compound	symmetry	system	measured	theory	remark	result
SiCl4	I-43m, No. 217	-	-	vdW-DF3-opt2	-	computed bandgap energy 5.23 eV
Pb2Zn2GeO8	C2/m, No. 12	-	-	mBJ	-	me* 0.34 m₀
RuFeP2	P21/m	+1% biaxial strain in the (001) plane	-	PBEsol	-	density of states N(E) averaged over approximately EF ± 0.2 eV 0.488 states/eV per atom; spin polarisation near the Fermi level -31.48 %; maximum local spin moment 0.308 Bohr magnetons; ΔE vs. the undeformed cell 2.867 meV/atom; average in-plane stress (tensile positive) 3.796 GPa
BiSn2AsSe2S3	Cm, No. 8	-	-	r2SCAN	-	computed Eg^dir 0.318 eV
Al2F3	C2/m, No. 12	same cell size and shape as In2F3	-	PBEsol	-	E_onset (α = 10 μm⁻¹) 1.175 eV; R(589 nm) 14.77 %; n(589 nm) 1.561; extinction coefficient at 589 nm 0.876; n(193 nm) 0.771; extinction coefficient at 193 nm 0.764
MnCs2Cl4	I4/mmm, No. 139	-	-	PBEsol+SOC	not the ground state	computed bandgap energy 1.38 eV
FeCuO2	C2/m, No. 12	+2.4% (001) biaxial strain, out-of-plane dimension fixed	unstrained FeCuO2 (C2/m): ordered moment = 4.17 μB (for Fe, 4 K, neutron powder diffraction)	PBEsol	-	density of states N(E) averaged over approximately EF ± 0.4 eV 0.620 states/eV per atom; maximum local spin moment 3.648 Bohr magnetons; average in-plane stress (tensile positive) 4.858 GPa
PtCeSi	I41md, No. 109	at a pressure of 4.5 GPa	-	r2SCAN+rVV10	-	atomic volume 19.9 A^3/atom
C16H10HgN4O2	P-1, No. 2	-	-	rVV10	-	me* 1.04 m₀
LiFePb2O6	I4/m	-	-	rMS-RPBEl	doubtful: it includes the strain energy of another functional's geometry	formation energy -0.90 eV atom⁻¹
HfIr	P4/mmm	on the lattice of NbIr	-	HSE06	-	computed bandgap energy 0.00 eV
SnZnGePAs	P1, No. 1	(001)-plane biaxial strain: -1%	-	HSE03+SOC	-	computed Eg^dir 0.526 eV
BaClI	C2/m, No. 12	-	-	r2SCAN+rVV10	-	hole eff. mass (directional harmonic avg.) 1.668 m₀
Ni3AgSn2Sb	Cm	at 16 GPa	-	SevenNet-l3i5 (machine-learned potential)	-	atomic volume 15.7 A^3/atom
ordered Ge0.5Si0.5O2	Pmmm, No. 47	-	-	rigid-ion Morse (force field)	-	atomic volume 8.9 A^3/atom
AlScCd4O7	P63/mmc, No. 194	-	-	SevenNet-0 (machine-learned potential)	without LO-TO splitting	highest phonon wavenumber at q = 0 (without LO–TO splitting) 602 cm^-1